Calculated properties

A 2D sheet of W$_2$MoS$_3$Se$_3$ (+1.2% in-plane uniaxial strain perpendicular to the shortest lattice vector) was studied in DFT (PBEsol) (remark: doubtful), where its ionization potential equals 5.38 eV.
Within DFT (PBE), PtNi3Si4 [P4/mmm] (on the lattice of PtNi3Ge4) is found to have a density of states within about 0.2 eV of the Fermi level of 0.468 states/eV per atom.
Within DFT (PBE), MgCoTi2O6 [R3] (remark: doubtful) is found to have an electron effective mass of 5.96 m_e.
Within MS2, Zr2Al [I4/mcm] is found to have a density of states within about 0.2 eV of the Fermi level of 1.065 states/eV per atom.
Within GFN1-xTB (tight binding), hexagonal ordered W$_{0.5}$Mo$_{0.5}$Se$_2$ [P-6m2, #187] (+1.5% (0001) biaxial strain) is found to have a hole mass (harmonic mean over directions) of 0.615 m_e, an energy relative to the unstrained cell of 4.688 meV/atom and a mean in-plane stress, positive in tension of 2.519 GPa.
monoclinic NbVO$_5$ [Cm, #8] (+1.6% (001) biaxial strain) was studied in DFT (PBEsol) (remark: doubtful), where its lowest optical phonon at the zone centre (negative if imaginary) equals -35.52 cm⁻¹.
Within DFT-LDA, LaCrGe3 [P63/mmc] (spins alternating (0001) planes) is found to have a magnetic moment of 0.00 μB/atom. When LaCrGe3 (hexagonal, P63/mmc) is measured, the saturation moment per atom is 0.25 μB.
Within r2SCAN meta-GGA, WVS₄ [P6̄m2, #187] is found to have a magnetic moment of 0.16 μB/atom.
Within PET-OMAD-S (machine-learned potential), cubic LiCa$_2$Mg [Fm-3m, #225] (-0.5% (001) biaxial strain) is found to have an energy relative to the unstrained cell of 0.124 meV/atom and a mean in-plane stress, positive in tension of -0.129 GPa.
hexagonal In$_2$SbI [P6$_3$mc, #186] was studied in PET-OMat-S+D3(BJ) (machine-learned potential), where its lowest optical phonon at the zone centre (negative if imaginary) equals 13.08 cm⁻¹.
Within Stillinger-Weber (force field), orthorhombic ordered Cd$_{0.5}$Zn$_{0.5}$S$_{0.5}$Se$_{0.5}$ [Pmm2, #25] (biaxially strained by +2% in the (010) plane, cell otherwise fixed) is found to have an energy relative to the unstrained cell of 9.552 meV/atom and a mean in-plane stress, positive in tension of 3.129 GPa.
orthorhombic ordered Ta$_{0.5}$Nb$_{0.5}$As$_{0.5}$P$_{0.5}$ [Pmm2, #25] (-0.8% uniaxial deformation along [010]) was studied in r2SCAN meta-GGA (remark: doubtful), where its density of states within about 0.2 eV of the Fermi level equals 0.129 states/eV per atom.
Within PBE+U, Cs3CrGe2O7 [C2/c] is found to have a lattice constant a of 9.569 Å, a lattice constant b of 18.71 Å, a lattice constant c of 7.691 Å and a β of the conventional cell of 126.2 °.
A sheet of MoTe2 was studied in DFT (PBEsol), where its calculated smallest direct gap equals 1.204 eV.
monoclinic Sc$_2$GaAl$_3$N$_6$ [Cm, #8] was studied in PET-MAD-S 1.6+D3(BJ) (machine-learned potential), where its formation energy equals -1.53 eV/atom.
Within PBE0, Cd2ZnTe3 [I-4m2] is found to have a calculated band gap of 2.14 eV.